{"formula": "hexagonal ZnSe", "case": "+2% (11-20) biaxial strain", "xc": "PET-OMat-S (machine-learned potential)", "average lattice thermal conductivity at 300 K [W m-1 K-1]": 10.97, "phonon thermal conductivity κph in the plane normal to c at 300 K [W m-1 K-1]": 11.13, "lattice thermal conductivity in the c direction at 300 K [W m-1 K-1]": 10.65, "lattice thermal conductivity (κxx + κyy + κzz)/3 at 300 K with one isotope per element [W m-1 K-1]": 11.56, "measured": "unstrained ZnSe (F-43m): thermal conductivity 18 W/(m K) (polycrystal, CVD), thermal conductivity 0.19 W/(cm K) (300 K, lattice part); unstrained ZnSe (sphalerite, F-43m): thermal conductivity 19 W/(m K)"}
{"formula": "In3AsSb2", "sg": "Imm2", "xc": "PET-MAD-S 1.6 (machine-learned potential)", "average lattice thermal conductivity at 300 K [W m-1 K-1]": 11.20, "lattice thermal conductivity (κxx + κyy + κzz)/3 at 300 K with one isotope per element [W m-1 K-1]": 11.23}
{"formula": "orthorhombic SnZn2O4", "sg": "Pbam", "xc": "PET-MAD-S 1.6+D3(BJ) (machine-learned potential)", "average lattice thermal conductivity at 300 K [W m-1 K-1]": 8.015, "lattice thermal conductivity (κxx + κyy + κzz)/3 at 300 K with one isotope per element [W m-1 K-1]": 8.152}
{"formula": "rhombohedral Ga2Sc2AlN5", "sg": "R-3m", "xc": "PBEsol", "remark": "doubtful", "average lattice thermal conductivity at 300 K [W m-1 K-1]": 7.785, "lattice thermal conductivity in the c direction at 300 K [W m-1 K-1]": 5.089, "lattice thermal conductivity (κxx + κyy + κzz)/3 at 300 K with one isotope per element [W m-1 K-1]": 7.819}
{"formula": "MgBe3O4", "sg": "P63mc", "xc": "PET-OMAD-S (machine-learned potential)", "average lattice thermal conductivity at 300 K [W m-1 K-1]": 21.60, "phonon thermal conductivity κph in the plane normal to c at 300 K [W m-1 K-1]": 16.08, "lattice thermal conductivity in the c direction at 300 K [W m-1 K-1]": 32.64, "lattice thermal conductivity (κxx + κyy + κzz)/3 at 300 K with one isotope per element [W m-1 K-1]": 21.93}
{"formula": "Mg5Zn2O7", "sg": "I4/mmm", "xc": "r²SCAN", "average lattice thermal conductivity at 300 K [W m-1 K-1]": 18.80, "phonon thermal conductivity κph in the plane normal to c at 300 K [W m-1 K-1]": 21.43, "lattice thermal conductivity (κxx + κyy + κzz)/3 at 300 K with one isotope per element [W m-1 K-1]": 19.39}
{"formula": "trigonal Zn5Cd3S8", "sg": "P3m1", "xc": "r²SCAN", "remark": "doubtful", "average lattice thermal conductivity at 300 K [W m-1 K-1]": 6.944, "lattice thermal conductivity in the c direction at 300 K [W m-1 K-1]": 4.932}
{"formula": "rhombohedral ZrSrO3", "sg": "R-3", "xc": "PET-OMat-S (machine-learned potential)", "average lattice thermal conductivity at 300 K [W m-1 K-1]": 5.921, "phonon thermal conductivity κph in the plane normal to c at 300 K [W m-1 K-1]": 6.293, "lattice thermal conductivity in the c direction at 300 K [W m-1 K-1]": 5.177, "lattice thermal conductivity (κxx + κyy + κzz)/3 at 300 K with one isotope per element [W m-1 K-1]": 5.949, "measured": "ZrSrO3 (Pnma): thermal conductivity 0.0226 W/(cm K), or 2.26 W/(m K) (ceramic, 298.2 K, 88% dense)"}
{"formula": "tetragonal Al2InScN4", "sg": "P-4m2", "case": "+2.4% (100) biaxial strain", "xc": "PET-MAD-S 1.6 (machine-learned potential)", "average lattice thermal conductivity at 300 K [W m-1 K-1]": 62.57, "phonon thermal conductivity κph in the plane normal to c at 300 K [W m-1 K-1]": 78.92, "lattice thermal conductivity in the c direction at 300 K [W m-1 K-1]": 29.88, "lattice thermal conductivity (κxx + κyy + κzz)/3 at 300 K with one isotope per element [W m-1 K-1]": 62.80}
{"formula": "Sn2HfSiO8", "sg": "C2/m", "xc": "r²SCAN", "remark": "doubtful", "average lattice thermal conductivity at 300 K [W m-1 K-1]": 9.818, "lattice thermal conductivity (κxx + κyy + κzz)/3 at 300 K with one isotope per element [W m-1 K-1]": 9.930}
{"formula": "Hf2N2Se", "sg": "P-3m1", "xc": "PET-OMat-S (machine-learned potential)", "average lattice thermal conductivity at 300 K [W m-1 K-1]": 13.82, "phonon thermal conductivity κph in the plane normal to c at 300 K [W m-1 K-1]": 17.42, "lattice thermal conductivity in the c direction at 300 K [W m-1 K-1]": 6.619, "lattice thermal conductivity (κxx + κyy + κzz)/3 at 300 K with one isotope per element [W m-1 K-1]": 14.81}
{"formula": "cubic MgTe", "sg": "F-43m", "xc": "PBEsol", "average lattice thermal conductivity at 300 K [W m-1 K-1]": 10.87, "lattice thermal conductivity (κxx + κyy + κzz)/3 at 300 K with one isotope per element [W m-1 K-1]": 11.21}
{"formula": "w-BN", "xc": "PET-OMat-S (machine-learned potential)", "average lattice thermal conductivity at 300 K [W m-1 K-1]": 620.4, "phonon thermal conductivity κph in the plane normal to c at 300 K [W m-1 K-1]": 637.7, "lattice thermal conductivity in the c direction at 300 K [W m-1 K-1]": 585.8, "lattice thermal conductivity (κxx + κyy + κzz)/3 at 300 K with one isotope per element [W m-1 K-1]": 1162, "measured": "BN (P63/mmc): thermal conductivity 390 W/(m K) (polycrystal, in the basal plane, 295 K, steady state), thermal conductivity 3.3 W/(m K) (along c, 295 K, thermoreflectance); BN (zincblende, F-43m): thermal conductivity 7.6 W/(cm K) (298 K)"}
{"formula": "CdHgTe2", "sg": "Pmn21", "xc": "PET-OMat-S (machine-learned potential)", "average lattice thermal conductivity at 300 K [W m-1 K-1]": 1.431, "lattice thermal conductivity (κxx + κyy + κzz)/3 at 300 K with one isotope per element [W m-1 K-1]": 1.435}
{"formula": "orthorhombic Hg2CdS3", "sg": "Imm2", "xc": "PBEsol", "remark": "doubtful: two programs disagree under PBEsol", "average lattice thermal conductivity at 300 K [W m-1 K-1]": 1.544, "lattice thermal conductivity (κxx + κyy + κzz)/3 at 300 K with one isotope per element [W m-1 K-1]": 1.554}
{"formula": "zinc-blende CdTe", "case": "applied [001]–[110] shear of +2.25%", "xc": "PET-MAD-S 1.6+D3(BJ) (machine-learned potential)", "remark": "doubtful", "average lattice thermal conductivity at 300 K [W m-1 K-1]": 5.165, "lattice thermal conductivity (κxx + κyy + κzz)/3 at 300 K with one isotope per element [W m-1 K-1]": 5.277, "measured": "unstrained CdTe (F-43m): thermal conductivity 0.06 W/(cm K), or 6 W/(m K) (300 K)"}